DFT results

At the HSE06 hybrid DFT level, hexagonal CsZnAs in P6$_3$/mmc shows a theoretical bandgap energy of 1.0 eV. At the r2SCAN meta-GGA level, rhombohedral In$_3$Al$_4$P$_4$Sb$_3$ in R3m shows a formation energy from the elements of -0.3 eV atom⁻¹. At the DFT (PBEsol) level, orthorhombic ordered Mg$_{0.75}$Zn$_{0.25}$Se in Amm2 (biaxial ε$_∥$ = +1%, (010) plane) shows a mean atomic volume of 27 Å3/atom. At the SCAN level, orthorhombic AlNbO$_4$ in Cmmm (under uniaxial strain of +1.5% in the [100] direction) shows a strain-induced change in total energy of 3.931 meV per atom and a uniaxial stress (tension positive) of 8.783 GPa. According to HSE06 hybrid DFT, orthorhombic Y$_2$PdGa in Amm2 has a theoretical bandgap energy of 0.0 eV. According to DFT (PBEsol), zincblende CdS in F$\bar{4}$3m has a directionally averaged lattice thermal conductivity κ$_L$ at room temperature of 16.06 W/m·K and an isotropic average of the lattice thermal conductivity tensor at room temperature in the absence of isotopic disorder of 16.94 W/m·K. Experiment gives CdS (P63mc) a thermal conductivity of 15.91 W/(m K) (298 K). At the rSCAN level, RbKPdBr4 in Pmmm shows a theoretical E$_g$ (direct) of 1.444 eV. According to SCAN+rVV10, GeBiTe3 in P-31m (remark: doubtful) has an electron band mass of 0.08 m0. According to r2SCAN meta-GGA, tetragonal Ga$_2$AlAs$_3$ in I$\bar{4}$m2 has a mean atomic volume of 23 Å3/atom. According to r2SCAN meta-GGA, monoclinic ordered Ba$_{0.5}$Sr$_{0.25}$Ca$_{0.25}$O in P2/m (under +1.8% shear between [100] and [010]) has an average nearest-neighbor distance of 2.570 Å, a minimum first-shell coordination distance d$_{min}$ of O of 2.514 Å and a longest O–neighbour distance in the first coordination sphere of 2.748 Å. According to DD-r²SCANH, cubic LiYRhSb in F$\bar{4}$3m has a theoretical bandgap energy of 1.0 eV. At the DFT (PBEsol) level, tetragonal SrHfSb in I4/mmm (remark: without LO-TO splitting) shows a highest Γ-point phonon frequency of 162 cm⁻¹. According to HSE06 hybrid DFT, In2Al3As5 in I-4m2 (at 2 GPa) has a volumetric strain of -2.721 %. According to r2SCAN meta-GGA, orthorhombic ordered Ge$_{0.5}$Si$_{0.5}$O$_2$ in Cmmm (biaxial ε$_∥$ = -3%, (001) plane) has a strain-induced change in total energy of 27.05 meV per atom and a mean in-plane stress (negative in compression) of -17.34 GPa. According to DFT (PBEsol), trigonal GaAl$_5$PAs$_5$ in P3m1 has a formation energy from the elements of -0.4 eV atom⁻¹. According to HSE06 hybrid DFT, rocksalt PbSe has a theoretical bandgap energy of 0.8 eV. In experiments on PbSe (Fm-3m), the band gap is 0.27 eV (powder, diffuse reflectance).